## ordered CuIn₀.₅Ga₀.₅SeS (Fmm2), -2.25% uniaxial deformation along [010]
HSE06 results
calculated VBM–CBM gap: 1.2 eV
experiment: CuIn0.5Ga0.5SeS (alloy, I-42d): band gap 1.56 eV (nanostructure, 295 K, optical absorption)

## Ga₂AlN₃ (P3m1)
r2SCAN results
remark: without LO-TO splitting
maximum zone-center phonon frequency (no LO-TO splitting): 768 cm-1

## RbKLi2Te2 (P4mm)
GAM results
VRH shear modulus G: 10.25 GPa
VRH-averaged elastic modulus E: 25.57 GPa
elastic stiffness c11: 32.88 GPa
elastic stiffness c12: 9.04 GPa
elastic stiffness c13: 10.82 GPa

## hcp Ru, +1.5% uniaxial deformation along [0001]
PBEsol+DMFT results
largest local d moment surviving at long times in the paramagnet: 0.076 μ_B
largest instantaneous d-shell magnetic moment: 1.587 μ_B
mass enhancement m*/m: 1.189

## TlHBr₂ (I4/mcm)
HSE06 results
calculated VBM–CBM gap: 3.1 eV

## 3R-WS2 (R3m), +0.5% uniaxial strain along [11-20]
r2SCAN+D3(BJ) results
calculated VBM–CBM gap: 1.1 eV
experiment: unstrained WS2 (3R, R3m): optical gap 2.07 eV

## Ca₃GeS₄ (Pmm2)
TASK results
hole effective mass (harmonic mean over directions): 0.474 m₀

## Ba2SnGeO6 (P21)
r2SCAN results
mean atomic volume: 18 Å^3/atom

## SnSi₄C (Imm2)
vdW-DF3-opt1 results
D(E) averaged from about 0.2 eV below to about 0.2 eV above EF: 0.247 states/eV per atom

## ScRhPtSn (I4̄m2)
r2SCAN+rVV10 results
heat of formation: -1.0 eV/atom

## HfPd₃Zn₂ (P4/mmm)
GAM results
heat of formation: -0.5 eV/atom

## LaIrAl₆ (P4/mmm)
r2SCAN results
ρab (phonon-limited, 300 K): 16.09 μΩ·cm
c-axis electron-phonon resistivity at 300 K: 25.87 μΩ·cm
electron-phonon coupling constant λ: 0.339
electron mean free path (EMFP) at 300 K: 10.35 nm

## NaRhSe2 (R3m)
r2SCAN results
electron band mass: 0.30 m₀

## Ti₂WAl₅ (Pmmm)
PBEsol results
heat of formation: -0.3 eV/atom

## InAsS (P2₁/m), +2.4% uniaxial deformation along [100]
r2SCAN+SOC results
energy difference ΔE with respect to the unstrained lattice: -0.086 meV per atom
tension-positive uniaxial stress: 0.138 GPa

## CaNi₂Ga (R3̄m)
LDA results
D(E) averaged from about 0.2 eV below to about 0.2 eV above EF: 0.627 states/eV per atom
average vF: 4.479 10⁵ m/s